DFT results

PtSbTe (space group Pmn2₁) | HSE06 | calculated band gap 0.0 eV
MgIn2SeS3 (space group P1), +3.6% uniaxial strain along [100] | PBEsol+D3(BJ) | calculated band gap 1.6 eV
CrLi₈ (space group I4/mmm), in the CrAu₈ lattice | HSE06 | calculated band gap 0.0 eV
Na₄BaP₂ (space group R3̄m), in the Na₄BaAs₂ lattice | PBEsol | calculated band gap 0.7 eV
matlockite-type BaFCl (space group P4/nmm), +2.4% shear strain between [001] and [110] | HSE06 | calculated band gap 6.8 eV
NbW4Mo (space group P3m1) | HISS | calculated band gap 0.0 eV
alpha-bismuth(III) telluride, [112̄0] axis strained uniaxially by -1.5% | r2SCAN+rVV10 | calculated band gap 0.7 eV; vs expt.: unstrained Bi2Te3 (rhombohedral tetradymite, R-3m): band gap = 0.15 eV (spectroscopy)
NbCoPb (space group F4̄3m) | DD-PBE0 | calculated band gap 1.1 eV
FrBe2BO3F2 (space group R32), +2% biaxial strain in the (0001) plane, other dimensions held | HSE06 | calculated band gap 7.2 eV
K6Cd3O (space group C2/m) | r2SCAN | calculated band gap 0.0 eV
Rb3WO3F3 (space group R3), on the lattice of K3WO3F3 | HSE06 | calculated band gap 6.4 eV
InAl₂As₂P (space group Pm) | HSE06 | calculated band gap 2.2 eV
V₄CrFe (space group P4/mmm), +2% (001) biaxial strain, out-of-plane dimension fixed | HSE06 | calculated band gap 0.0 eV
Sc₄As₃Se (space group Cmmm) | HISS+SOC | calculated band gap 0.0 eV
MgO (space group Pm-3m) | HSE06 | calculated band gap 4.2 eV; vs expt.: MgO (Fm-3m): band gap = 7.6 eV
Y₂GaSi₂ (space group P4/mbm) | PBEsol | calculated band gap 0.0 eV
6H-zinc(II) sulfide, at p = 4.5 GPa | HSE06 | calculated band gap 3.6 eV; vs expt.: ZnS (6H, P63mc) at ambient pressure: band gap = 3.84 eV
ordered Ca₀.₂Sr₀.₈ (space group R3̄m) | HSE06 | calculated band gap 0.0 eV
ZrNb2ReS8 (space group P3m1), -0.8% biaxial strain in the (0001) plane | PBEsol+DMFT | calculated band gap 0.0 eV
CsBaF₃ (space group R3c), in the FrBaF₃ lattice | PBE0+SOC | calculated band gap 8.2 eV
AgHg₂BSe₂S₂ (space group Pmn2₁) | mBJ | calculated band gap 1.2 eV
Ge2N2O (space group Cmc21), +3% uniaxial strain along [010] | PBEsol+D3(BJ) | calculated band gap 2.8 eV
Mn₃PtC (space group P4̄m2), in the Mn₃PtN lattice | rev-vdW-DF2 | calculated band gap 0.0 eV
LiCa2AgBr6 (space group R3), +3% uniaxial strain along [1-100] | HSE06 | calculated band gap 4.5 eV